Computed values

| Crystal | Symmetry | Case | Theory | Mean atomic volume [Å^3/atom] | experiment |
|---|---|---|---|---|---|
| Si$_5$GeN$_8$ | Pm | - | SevenNet-0 (machine-learned potential) | 10.9 | - |
| SiGe | P2$_1$/m | +2% biaxial strain in the (001) plane | DFT (LDA) | 21.3 | - |
| 15R-ZnS | - | at 6 GPa | Stillinger-Weber (force field) | 18.8 | ZnS (15-layer polytype, R3m) at ambient pressure: volume = 19.85 Å³/atom (diffraction) |
| Ni9Ga3C | P4/mmm | -0.75% biaxial strain in the (001) plane | DFT-PBE | 11.2 | - |
| beta-InSe | P6$_3$/mmc | at 2 GPa | PET-OMat-S+D3(BJ) (machine-learned potential) | 27.7 | - |
| rhombohedral SmFe6Se8 | R-3 | - | DFT-PBE | 18.2 | - |
| BiSbSeTe$_2$ | R3m | - | PBE+D3(BJ) | 30.7 | - |
| MnFe$_4$ | Fmmm | - | DFT-PBEsol | 10.8 | - |
| Cs2NaAlF6 | Fm-3m | - | PET-MAD-S 1.6 (machine-learned potential) | 15.8 | Cs2NaAlF6 (R-3m): volume = 16.42 Å³/atom (diffraction) |
| Ti$_2$SnSrSe$_6$ | P4/mmm | at 3 GPa | DFT-PBE | 24.0 | - |
| Cd3B2Sn3C2 | P-6m2 | - | PET-MAD-S 1.6 (machine-learned potential) | 17.7 | - |
| hcp Pt | P63/mmc | - | AM05 | 15.0 | Pt (Fm-3m): volume = 15.08 Å³/atom (diffraction) |
| Li8WO6 | R-3 | - | DFT (LDA) | 8.3 | - |
| NbTaLi$_2$O$_6$ | R$\bar{3}$ | -1.5% biaxial strain in the (11-20) plane | PET-MAD-S 1.6 (machine-learned potential) | 10.3 | - |
| fluorite-type NiSi$_2$ | - | -2.4% uniaxial strain along [001] | GFN1-xTB (tight binding) | 15.0 | unstrained NiSi2 (Fm-3m): volume = 13.17 Å³/atom (diffraction) |
| C14 Laves phase Fe$_2$Ti | - | -2.4% biaxial strain in the (0001) plane | EAM (force field) | 12.9 | unstrained Fe2Ti (P63/mmc): volume = 13.00 Å³/atom (diffraction) |